According to r2SCAN+rVV10, TaTi2MoCo2 (Fmm2) has an E_f of -0.15 eV/atom. At the DFT-r2SCAN level, InSbO3 (Pna21, orthorhombic) shows an E_f of -1.51 eV/atom. At the PBEsol+D3(BJ) level, BeO (P42/mnm) (remark: doubtful: it includes the strain energy of another functional's geometry) shows an E_f of -2.76 eV/atom. In experiments on BeO (P63mc), the formation enthalpy is -609.4 kJ/mol (298 K). According to DFT-PBEsol, δ′-Ti2N has an E_f of -1.45 eV/atom. As measured, Ti2N (P42/mnm) has a formation enthalpy of -397.4 kJ/mol (handbook value quoted as experimental). According to DFT-r2SCAN, CsNaPdH2 (I4mm) has an E_f of -0.24 eV/atom. According to LAK, CaAuCuGe2 (I-4m2) has an E_f of -0.33 eV/atom. According to SevenNet-l3i5 (machine-learned potential), CsRbSrTe2O8 (R3m) has an E_f of -1.53 eV/atom. At the DFT (LDA) level, Fe3Ni3Zn2C2 (Fmmm, orthorhombic) (remark: doubtful: it includes the strain energy of another functional's geometry) shows an E_f of -0.05 eV/atom. At the DFT-HSE06 level, ScZr2Ga6 (P6/mmm, hexagonal) (remark: doubtful: it includes the strain energy of another functional's geometry) shows an E_f of -0.57 eV/atom. According to DFT-r2SCAN, Mg2HfIn (P4/mmm, tetragonal) has an E_f of -0.14 eV/atom. At the DFT-PBEsol level, CsSbO2 (C2/c, monoclinic) shows an E_f of -1.59 eV/atom. According to SG4, BaGa4Ge3 (P4/mmm, tetragonal) has an E_f of -0.24 eV/atom.